Simulation summary

Calculations on FrOsF6 [R-3] with PBEsol yield a cell volume per atom of 19.3 Å³/atom. Calculations on AlAsO4 [P21] with r2SCAN yield a cell volume per atom of 16.4 Å³/atom. In the lab, AlAsO4 (P3121) shows a volume of 13.66 Å³/atom (diffraction). Calculations on PtPdNi₂Ge₄ [Pm] with MACE-MPA-0 (machine-learned potential) yield a cell volume per atom of 15.3 Å³/atom. Calculations on gallium monosulfide [Amm2] with PET-MAD-S 1.6+D3(BJ) (machine-learned potential) yield a cell volume per atom of 21.3 Å³/atom. As measured, GaS (P63/mmc) has a volume of 21.57 Å³/atom (diffraction). With SevenNet-l3i5 (machine-learned potential), we obtain for In₂MnHf₂S₆ [C2/m] a cell volume per atom of 24.1 Å³/atom. Calculations on Y₂SSe₂ [Immm] with r2SCAN yield a cell volume per atom of 27.9 Å³/atom. With PET-OMat-S (machine-learned potential), we obtain for TiCoNi₆ [P4/mmm] a cell volume per atom of 11.3 Å³/atom. Calculations on V₂Mo [I4/mmm] with r2SCAN yield a cell volume per atom of 13.9 Å³/atom. With MACE-MPA-0 (machine-learned potential), we obtain for MgY2S3 [I4/mmm] a cell volume per atom of 20.4 Å³/atom. Calculations on Cd₂ZnS₃ [P6₃mc] with r2SCAN yield a cell volume per atom of 23.4 Å³/atom. With MACE-MPA-0 (machine-learned potential), we obtain for Co₅Cu [Pm] a cell volume per atom of 11.1 Å³/atom. Calculations on CdHg₄Se₃Te₂ [Imm2] with r2SCAN yield a cell volume per atom of 31.8 Å³/atom.